DFT results

We ran PBEsol+D3 on CdMg4S4Se in No. 119 (-3% equibiaxial strain in (110)) and found that its average volume per atom is 23 Å^3/atom. We ran DFT-PBEsol on Ca2MgNBi in P4/mmm and found that its modulus of rigidity (Hill average) is 52.65 GPa, its aggregate Young's modulus Y (VRH) is 124.1 GPa, its frequency of the highest optical mode at Γ in the computed cell is 414.9 cm-1, its Poisson's ratio (Voigt–Reuss–Hill average) is 0.178, its polycrystalline longitudinal sound velocity is 5.073 km s⁻¹ and its transverse acoustic velocity vT in polycrystalline form is 3.175 km s⁻¹. When Ba6GeO8 in No. 225 is calculated with DFT-PBEsol, the birefringence n∥ − n⊥ relative to the optic axis is 0.000. We ran SCAN on LiBeP in R-3m and found that its formation energy is -0.6 eV/atom. When CN in No. 58 (under uniaxial strain of +0.5% in the [010] direction) is calculated with HSE06+BSE, the refractive index at 589 nm including excitonic effects is 2.280. As measured, CN (Pbca) has a refractive index of 1.462 (film, at 670 nm, 100 K, two-laser interferometry). We ran PBEsol+DMFT on YCo2Sn in I4/mmm (on the lattice of YRh2Sn) and found that its maximum dynamically screened moment of a d shell in the paramagnetic state is 0.706 μ_B, its largest instantaneous d-electron local moment is 1.543 μ_B and its quasiparticle mass enhancement factor m*/mb is 2.628. When SiTiN2O in No. 107 is calculated with AM05 (remark: doubtful), the electron effective mass is 0.94 m_e. When Fr2AgBiBr2Cl4 in I4/mmm is calculated with DFT-r2SCAN, the static dielectric constant ε0 is 11.